Crystal  Space group  Case  Functional  Remark  Top optical phonon [cm-1]  observed
Ga2AlP2Sb  I-4m2  at 4.5 GPa  DFT-PBEsol  without LO-TO splitting  445  -
Nb3Fe  #225  -  hybrid DFT (HSE06)  doubtful: a missing or small moment may come from starting with too little spin, or none; without LO-TO splitting  249  -
LaCuSi  #194  lattice fixed to that of LaZnSi  DFT-PBEsol  without LO-TO splitting  278  -
Ni2Ir  P-6m2  -  HISS  doubtful: the cell isn't fully relaxed; without LO-TO splitting  405  -
YHBr2  #194  (0001) plane strained biaxially by +2.4%  HSE06+D3  without LO-TO splitting  1026  -
Ca2ZnO2I2  #12  -  DFT-PBEsol  without LO-TO splitting  625  -
Zn4Si3GeN8  #1  at 6 GPa  DFT (r2SCAN)  without LO-TO splitting  946  -
BiTeF  #156  uniaxial [11-20] strain of -0.8%  r2SCAN+D3(BJ)  without LO-TO splitting  178  -
GaAlBN3  #44  -  MACE-MPA-0 (machine-learned potential)  without LO-TO splitting  911  -
TiO2 (titanium dioxide)  #12  -  DFT-PBEsol  without LO-TO splitting  789  TiO2 (rutile, P42/mnm): highest zone-centre phonon 826 cm⁻¹ (Raman)
GaSiO3  #162  -  MACE-MPA-0+D3(BJ) (machine-learned potential)  without LO-TO splitting  774  -
WPt3  #47  -  EAM (force field)  without LO-TO splitting  156  -
Lu3AgO6  #2  -  DFT-PBEsol  without LO-TO splitting  618  -
InGaSeTe  #156  ε_biax = -1.5% in the (0001) plane, all other strains zero  r2SCAN+D3(BJ)  without LO-TO splitting  263  -
Cu3O  #162  at 3 GPa  HISS  without LO-TO splitting  475  -
Mg2SiTe4  #121  -  PET-MAD-S 1.6 (machine-learned potential)  without LO-TO splitting  362  -
YAlGa  P-6m2  -  DFT (LDA)  doubtful: it relaxed to a cell whose proportions differ from the given one's by over 8%; without LO-TO splitting  337  -
SrIrZn2  #160  -  SG4  without LO-TO splitting  235  -
ScMo5  #12  at 12 GPa  MACE-MPA-0 (machine-learned potential)  without LO-TO splitting  303  -
PtSi3C3Sn  #6  -  PET-OMAD-S (machine-learned potential)  without LO-TO splitting  758  -
Au3Zn  #194  -  MACE-MPA-0 (machine-learned potential)  without LO-TO splitting  142  -
Cu2ZnGeTe4  I-42m  +1.5% uniaxial strain along [100]  WC  without LO-TO splitting  230  -
MgCdGe2As4  I-4  +1% uniaxial strain along [100]  hybrid DFT (HSE06)  without LO-TO splitting  293  -
In6N5P  #157  -  PET-MAD-S 1.6+D3(BJ) (machine-learned potential)  without LO-TO splitting  574  -